First-principles data

| compound | space group | case | functional | remark | result | experimental value |
|---|---|---|---|---|---|---|
| tetragonal LiZn₂GaPb | I4̄m2, no. 119 | same cell size and shape as LiZn₂GaAl | PET-MAD-S 1.6 (machine-learned potential) | without LO-TO splitting | highest phonon wavenumber at q = 0 (without LO–TO splitting) 318 1/cm | - |
| rock-salt HfC | Fm3̄m, no. 225 | under uniaxial strain of +1% in the [110] direction | PET-OMat-S (machine-learned potential) | without LO-TO splitting | highest phonon wavenumber at q = 0 (without LO–TO splitting) 372 1/cm | - |
| LaLuNb2S8 | I-4 | - | r2SCAN | - | ρ 4.438 g cm⁻³; mean distance to the closest neighbouring atom 2.392 Å; a 6.324 Å; unit cell dimension c 14.15 Å; mean La–neighbor distance (8 nearest neighbors) 2.976 Å; mean Lu–neighbor distance (8 nearest neighbors) 2.844 Å | - |
| rhombohedral Li₄SrAs₂ | R3̄m, no. 166 | - | MACE-MPA-0 (machine-learned potential) | - | elastic tensor component C44 22.41 GPa; Poisson's ratio from the Hill-averaged bulk and shear moduli 0.194; longitudinal acoustic velocity (polycrystalline average) 4.903 km/s; polycrystalline transverse sound velocity 3.022 km/s; ΘD (elastic) 370.1 K | - |
| tetragonal Al₅P₄Sb | I4̄, no. 82 | - | HSE06 | - | theoretical energy band gap 2.06 eV | - |
| orthorhombic CaLaIrGa | Amm2, no. 38 | - | PBEsol | - | volume per atom 24.0 Å^3/atom | - |
| trigonal Sc₃C₂ | P3̄m1, no. 164 | at 5 GPa | HSE06 | - | volume per atom 15.7 Å^3/atom | - |
| rhombohedral Ni₃B | R3̄c, no. 167 | - | r2SCAN | - | density of electronic states g(E) within roughly 0.2 eV on either side of the Fermi level 0.413 states/eV per atom | - |
| orthorhombic Sc₃GaO | Pmmm, no. 47 | - | r²SCAN+D3(BJ)-ATM | - | density of electronic states g(E) within roughly 0.2 eV on either side of the Fermi level 0.494 states/eV per atom; ħω_p (directional average) 3.379 eV; product of resistivity and electron mean free path, averaged over directions 17.53 10⁻¹⁶ Ω m²; total-energy difference E − E_Pm3̄m 97.70 meV/atom | - |
| hexagonal Lu₂O₂S | P6₃/mmc, no. 194 | - | r2SCAN | - | ρ 8.859 g cm⁻³; mean distance to the closest neighbouring atom 2.335 Å; a 3.703 Å; unit cell dimension c 13.07 Å; average of the 4 shortest interatomic distances from the Lu site 2.224 Å | Lu2O2S (P-3m1): density = 8.9 g/cm³ |
| hexagonal MoN₂ | P6̄m2, no. 187 | at 16 GPa | HSE06 | - | theoretical minimum direct band gap 1.950 eV | - |
| tetragonal CaRu₂GeAs | I4mm, no. 107 | same cell size and shape as SrRu₂GeAs | vdW-DF3-opt1 | - | density of electronic states g(E) within roughly 0.2 eV on either side of the Fermi level 0.581 states/eV per atom | - |
| monoclinic La₂Fe₂Al₂C | C2/m, no. 12 | - | SevenNet-l3i5 (machine-learned potential) | without LO-TO splitting | highest phonon wavenumber at q = 0 (without LO–TO splitting) 818 1/cm | - |
| B3 ZnO | - | under uniaxial strain of +2.4% in the [001] direction | LDA | without LO-TO splitting | highest phonon wavenumber at q = 0 (without LO–TO splitting) 419 1/cm | ZnO (P63mc): highest zone-centre phonon = 552 cm⁻¹ (the silent B1 mode, at 10 K, by inelastic neutron scattering, on a single crystal) |
| tetragonal Mg₅Zn₂O₇ | I4/mmm, no. 139 | at 10 GPa | r2SCAN | - | a 2.936 Å; unit cell dimension c 29.03 Å; ρ 4.835 g cm⁻³; mean distance to the closest neighbouring atom 2.063 Å; shortest Zn nearest-neighbour distance 2.076 Å; maximum distance from Zn to its first-shell neighbors 2.101 Å | - |
| Cd2HgS2Te | Imm2 | - | PBEsol | - | formation energy -0.41 eV per atom | - |
| α-GeTe | R3m | - | PBEsol | - | G_VRH 34.16 GPa; Hill-averaged Young's modulus 81.83 GPa; elastic tensor component C11 108.9 GPa; elastic tensor component C12 18.16 GPa; elastic tensor component C13 26.61 GPa; elastic tensor component C33 58.43 GPa | shear modulus = 20 GPa (resonant ultrasound spectroscopy at room temperature), Young's modulus = 58.5 GPa (rhombohedral, ceramic, 300 K, derived from ultrasonic sound velocities) |
| trigonal Zr₂Ru | P3̄m1, no. 164 | same cell size and shape as Ta₂Ru | PBEsol | - | lowest optical-branch frequency at the BZ center (negative for an imaginary mode) 126.0 1/cm | - |
| K3Sc3Te5Se | Cm | - | PET-OMat-S (machine-learned potential) | - | volume per atom 32.0 Å^3/atom | - |
| monoclinic Cd₂Hg₃ZnS₆ | Cm, no. 8 | - | SevenNet-0 (machine-learned potential) | - | bulk elastic modulus 52 GPa | - |
| hR24-WB₃ | - | - | LAK | - | density of electronic states g(E) within roughly 0.2 eV on either side of the Fermi level 0.091 states/eV per atom | - |
| tetragonal Ag₂LuGaSe₄ | I4̄, no. 82 | - | r2SCAN | - | me* 0.22 m_e | - |
| trigonal RbMoSO₆ | P312, no. 149 | - | MACE-MPA-0 (machine-learned potential) | - | elastic tensor component C44 14.06 GPa; Poisson's ratio from the Hill-averaged bulk and shear moduli 0.318; longitudinal acoustic velocity (polycrystalline average) 4.643 km/s; polycrystalline transverse sound velocity 2.398 km/s; ΘD (elastic) 324.6 K | - |
| orthorhombic P | Amm2, no. 38 | -2% biaxial strain parallel to (001) | revPBE0 | - | theoretical energy band gap 2.16 eV | unstrained P (black phosphorus (orthorhombic), Cmce): band gap = 0.33 eV (4.4 K, scanning tunneling spectroscopy) |
| fluorite CdF₂ | - | - | PBEsol | - | Poisson's ratio from the Hill-averaged bulk and shear moduli 0.368; longitudinal acoustic velocity (polycrystalline average) 4.887 km/s; polycrystalline transverse sound velocity 2.232 km/s; ΘD (elastic) 317.8 K | Poisson's ratio = 0.36 (fluorite, 295 K, Hill average of single-crystal constants, ultrasonic pulse), longitudinal speed of sound = 4.829 km/s (fluorite, 295 K, Hill average of single-crystal constants, ultrasonic pulse), transverse speed of sound = 2.274 km/s (fluorite, 295 K, Hill average of single-crystal constants, ultrasonic pulse), Debye temperature = 322.7 K (fluorite, 295 K, from elastic constants, Hill average of single-crystal constants, ultrasonic pulse) |
| tetragonal CuAgHgSiTe₄ | I4̄, no. 82 | - | TASK | doubtful | me* 0.07 m_e | - |
| cubic MgY₂Al | Fm3̄m, no. 225 | - | WC | - | volume per atom 24.2 Å^3/atom | - |
| trigonal CsAu₃S₂ | P3̄m1, no. 164 | - | rMS-RPBEl | - | volume per atom 37.1 Å^3/atom | volume = 28.11 Å³/atom (diffraction) |
| monoclinic ZnN₆ | C2, no. 5 | - | HSE06 | - | theoretical energy band gap 5.26 eV | - |
| BaCaTe2 | R3m | - | MGGAC | - | theoretical energy band gap 2.32 eV | - |
| trigonal BaMnWO₆ | P312, no. 149 | under uniaxial strain of +2% in the [112̄0] direction | HSE06 | without LO-TO splitting | highest phonon wavenumber at q = 0 (without LO–TO splitting) 816 1/cm | - |
| monoclinic Ba₃SrAsSe₂I | Pm, no. 6 | - | HSE06 | - | theoretical energy band gap 1.06 eV | - |